First-principles data

Task: estimate the PET-OMat-S (machine-learned potential) result for Ga4N3Sb (Pm).
Answer: mean atomic volume 16.6 Å^3/atom

Q: What does PBEsol+SOC give for VS₂ (No. 166) (+1.6% (0001) biaxial strain)?
A: The total magnetic moment per atom is 0.14 μB per atom.

Q: What does SevenNet-0 (machine-learned potential) give for Ga₅Al₂As₄Sb₃ (No. 160) (-0.5% (101̄0) biaxial strain)?
A: The energy relative to the unstrained structure is 0.336 meV per atom and the ⟨σ_∥⟩ (tension positive) is -0.412 GPa.

Task: estimate the PBEsol result for Ba₂RuAgC (No. 123).
Answer: bulk modulus K 57 GPa

Q: What does BEEF-vdW give for Zr3STe3Se2 (P1)?
A: The E_form is -1.14 eV atom⁻¹.

Task: estimate the LDA result for CuAgGa₂Br₈ (No. 5) (under an applied pressure of 4.5 GPa).
Answer: calculated E_g^dir 1.596 eV

Q: What does LDA give for Zr7Mo (P4/mmm)?
A: The mean atomic volume is 20.3 Å^3/atom.

Q: What does r2SCAN give for PtZn₂Al (No. 123)?
A: The calculated E_g is 0.00 eV.

Q: What does r2SCAN give for SrIn₄Bi₂ (No. 12) (in the BaIn₄Bi₂ lattice)?
A: The minimum optical phonon frequency ω_min at the Γ point (imaginary modes negative) is 22.09 1/cm.

Q: What does rVV10+U+SOC give for CeSnO₄ (No. 123) (-3% (001) biaxial strain)?
A: The mean atomic volume is 12.3 Å^3/atom.

Q: What does PET-OMat-S+D3(BJ) (machine-learned potential) give for Be₂SnGeP₄ (No. 82) (-1% (001) biaxial strain) (remark: without LO-TO splitting)?
A: The ω_max(Γ) is 642 1/cm.

Task: estimate the LDA result for YTi₂Mn₃ (No. 123).
Answer: total magnetic moment per atom 0.54 μB per atom

Task: estimate the PBEsol result for Mg₂ZrPd (No. 123).
Answer: density of states within about 0.2 eV of the Fermi energy 0.896 states/eV per atom, unscreened plasma energy averaged over polarisation directions 4.554 eV, Drude plasma frequency for light polarized in the basal plane 4.724 eV, free-carrier plasma energy in the c direction 4.195 eV, ρ_0λ averaged over transport directions 10.62 10⁻¹⁶ Ω m² and resistivity–mean free path product in the basal plane 9.902 10⁻¹⁶ Ω m²

Q: What does r2SCAN give for TaAu (No. 129) (2/2 superlattice)?
A: The mean atomic volume is 17.5 Å^3/atom.

Q: What does PET-MAD-S 1.6 (machine-learned potential) give for MgTiCu4 (F-43m)?
A: The shear modulus (VRH average) is 54.85 GPa, the Young's modulus (Voigt–Reuss–Hill average) is 142.7 GPa, the elastic stiffness constant C11 is 168.7 GPa, the elastic stiffness constant C12 is 95.09 GPa, the elastic stiffness constant C44 is 71.64 GPa and the VRH Poisson's ratio is 0.301.

Experimentally, Mn2O3 (Pbca) has an ordered moment of 4.2 μB (for Mn, 2 K, neutron powder diffraction).
Task: estimate the r2SCAN result for corundum-type Mn₂O₃ (No. 167).
Answer: density of states within about 0.2 eV of the Fermi energy 0.345 states/eV per atom, spin polarization around the Fermi energy 100 % and max. atomic spin moment m_s 3.648 Bohr magnetons

Task: estimate the r²SCAN+rVV10 result for Ag₄Pd₄Ge (No. 139).
Answer: density of states within about 0.2 eV of the Fermi energy 0.379 states/eV per atom

Q: What does PET-OMAD-S (machine-learned potential) give for IrO₂ (No. 205)?
A: The shear modulus (VRH average) is 152.9 GPa, the Young's modulus (Voigt–Reuss–Hill average) is 394.6 GPa, the elastic stiffness constant C11 is 478.3 GPa, the elastic stiffness constant C12 is 231.4 GPa, the elastic stiffness constant C44 is 176.4 GPa and the VRH Poisson's ratio is 0.290.

Q: What does LDA give for ZnAl₂Te₄ (No. 82)?
A: The E_form is -0.41 eV atom⁻¹.

Q: What does rev-vdW-DF2 give for TaNbPt₄Al₆ (No. 139)?
A: The mean atomic volume is 15.4 Å^3/atom.

Task: estimate the HSE06 result for BaMnSO (No. 11) (+2% (010) biaxial strain).
Answer: highest zone-center phonon frequency of the computed cell 647.2 1/cm, max. atomic spin moment m_s 4.062 Bohr magnetons, energy relative to the unstrained structure 6.876 meV per atom and ⟨σ_∥⟩ (tension positive) 2.562 GPa

Q: What does SevenNet-0 (machine-learned potential) give for Sc₂Se₃ (No. 62) (ε_biax = +4.5% in the (001) plane, all other strains zero)?
A: The energy relative to the unstrained structure is 34.58 meV per atom and the ⟨σ_∥⟩ (tension positive) is 5.010 GPa.

Q: What does r2SCAN give for TiAg₂In (No. 216) (in the ZrAg₂In lattice)?
A: The density of states within about 0.2 eV of the Fermi energy is 0.656 states/eV per atom, the Fermi-surface average of v_F is 3.034 10⁵ m/s, the unscreened plasma energy averaged over polarisation directions is 3.442 eV and the ρ_0λ averaged over transport directions is 14.71 10⁻¹⁶ Ω m².

Q: What does SevenNet-0 (machine-learned potential) give for Hf2TiRu3Fe3Si3 (Imm2)?
A: The minimum optical phonon frequency ω_min at the Γ point (imaginary modes negative) is 53.28 1/cm.